compound  space group  system  expt.  method  remark  result
BaYNi2Si2  No. 99  -  -  DFT (r2SCAN)  doubtful: it relaxed to a cell whose proportions differ from the given one's by over 8%  density of states N(E) averaged over approximately EF ± 0.2 eV 0.739 states/eV per atom; modulus of rigidity (Hill average) 23.35 GPa; Hill-averaged Young's modulus 56.22 GPa; elastic modulus C11 120.3 GPa; elastic modulus C12 16.27 GPa; elastic modulus C13 22.52 GPa
Cu2ZrP2  No. 164  +4.5% uniaxial strain along [0001], other dimensions held  -  vdW-DF3-opt1  -  density of states N(E) averaged over approximately EF ± 0.2 eV 0.175 states/eV per atom
ordered Sn0.25Si0.75  No. 164  -  -  DFT-LDA  -  minimum optical phonon frequency ω_min at the Γ point (imaginary modes negative) 49.69 1/cm
PtAs  No. 164  -  -  DFT (PBEsol)  -  E_form -0.33 eV per atom
CsKS  No. 166  -  -  mBEEF  -  theoretical band-gap energy 2.67 eV
Mg2H2O3  No. 164  -1% uniaxial strain along [11-20]  -  DD-r²SCANH  -  theoretical band-gap energy 8.12 eV
HfRuVN3  No. 44  -  -  PET-OMat-S (machine-learned potential)  without LO-TO splitting  top zone-centre optical mode 612 1/cm
AuRhF4  No. 65  on the lattice of AgRhF4  -  r²SCAN+D3(BJ)  without LO-TO splitting  top zone-centre optical mode 539 1/cm
Ti4Pt4In2BiSb  No. 82  -  -  AM05  -  V/N 19.7 Å³/atom
CdSnAsSb  No. 160  +1.5% uniaxial strain along [0001]  -  DFT (r2SCAN)  -  a-axis length 4.465 Å; lattice parameter c 22.23 Å; calculated density 5.553 g cm⁻³; mean NN distance 2.668 Å; shortest As nearest-neighbour distance 2.582 Å; maximum first-shell As–neighbour separation r_max 2.626 Å
TaMoRuPt  No. 40  -  -  hybrid DFT (HSE06)  -  theoretical band-gap energy 0.00 eV
CaMg2H6  No. 123  +0.8% biaxial strain in the (110) plane  -  DFT (PBEsol)  -  minimum optical phonon frequency ω_min at the Γ point (imaginary modes negative) 146.7 1/cm; relative permittivity εr (electronic contribution, averaged over directions) 4.033; mean long-wavelength refractive index 2.008
Sc5In3N8  Immm  -  -  r²SCAN+D3(BJ)-ATM  -  V/N 11.8 Å³/atom
Ga2Sb2TeS3Se2  No. 1  on the lattice of Ga2Al2TeS3Se2  -  WC  -  theoretical lowest direct band-gap energy E_dir 0.515 eV
TaPt3  No. 69  -  TaPt3 (Pmmn): volume = 15.39 Å³/atom (diffraction)  vdW-DF2  -  V/N 17.3 Å³/atom
MgGa5  P-62m  -  -  HISS  doubtful  density of states N(E) averaged over approximately EF ± 0.2 eV 0.356 states/eV per atom
Y6PdPtAg4  No. 139  -  -  hybrid DFT (HSE06)  -  E_form -0.63 eV per atom
MgRh5  No. 155  +2.4% biaxial strain in the (0001) plane, other dimensions held  -  PET-OMat-S (machine-learned potential)  -  strain energy 21.84 meV per atom; average of the two in-plane principal stresses (tension taken as positive) 9.244 GPa
CsBiF4  No. 123  -  -  DFT (PBEsol)  -  relative permittivity εr (electronic contribution, averaged over directions) 2.912; mean long-wavelength refractive index 1.707; extraordinary minus ordinary refractive index -0.085
MnHfH6  No. 166  -  -  WC  -  net magnetic moment μ 0.12 μ_B/atom
ZrSnPtS4Se2  No. 8  -  -  rVV10  doubtful: the gap is so narrow that the bands may be inverted  harmonic mean of the directional hole effective masses 0.437 m_0
WTiSi3C5  No. 156  -1.6% uniaxial strain along [11-20]  -  DFT (PBEsol)  without LO-TO splitting  top zone-centre optical mode 823 1/cm
Si2I  No. 166  -  -  rev-vdW-DF2  doubtful: two programs disagree under rev-vdW-DF2  phonon thermal conductivity along the c-axis at 300 K 1.172 W m⁻¹ K⁻¹
magnesium tantalate (MgTa2O6)  No. 12  -  -  SevenNet-0 (machine-learned potential)  -  minimum optical phonon frequency ω_min at the Γ point (imaginary modes negative) -76.26 1/cm
NaLiSe  No. 216  -  -  DFT (PBEsol)  -  minimum optical phonon frequency ω_min at the Γ point (imaginary modes negative) 198.4 1/cm; relative permittivity εr (electronic contribution, averaged over directions) 4.131; mean long-wavelength refractive index 2.033; extraordinary minus ordinary refractive index 0.000
rock-salt ZnO  Fm-3m  +0.75% uniaxial strain along [001]  unstrained ZnO (P63mc): thermal conductivity = 0.6 W/(cm K), thermal conductivity = 54 W/(m K) (single crystal, along c, 300 K); unstrained ZnO (wurtzite, P63mc): thermal conductivity = 60 W/(m K) (in the basal plane)  DFT (PBEsol)  -  minimum optical phonon frequency ω_min at the Γ point (imaginary modes negative) 208.2 1/cm; κl,avg (300 K) 9.065 W m⁻¹ K⁻¹; basal-plane (⊥ c) lattice thermal conductivity at T = 300 K 9.170 W m⁻¹ K⁻¹; phonon thermal conductivity along the c-axis at 300 K 8.855 W m⁻¹ K⁻¹; average lattice thermal conductivity of the isotopically pure crystal at 300 K 9.181 W m⁻¹ K⁻¹
Rh3P3I5F  No. 157  -  -  rVV10  doubtful; without LO-TO splitting  top zone-centre optical mode 411 1/cm
W3Ti  Fm-3m  -  -  mBEEF  -  ⟨vF⟩ 6.045 10⁵ m/s
Rh3Ga2Al  No. 123  -  -  AM05  -  V/N 13.3 Å³/atom
CrPd2Ni3P3  Amm2  -  -  PBEsol+SOC  -  density of states N(E) averaged over approximately EF ± 0.4 eV 0.484 states/eV per atom; largest local spin magnetic moment μ_spin 1.891 Bohr magnetons; largest single-atom μ_orb (magnitude) 0.012 Bohr magnetons
Gd2MnFe2  No. 71  at 5 GPa  -  DFT (PBEsol)  -  theoretical band-gap energy 0.00 eV
In7P4Sb3  No. 160  -  -  vdW-DF-cx  doubtful: it includes the strain energy of another functional's geometry  E_form -0.06 eV per atom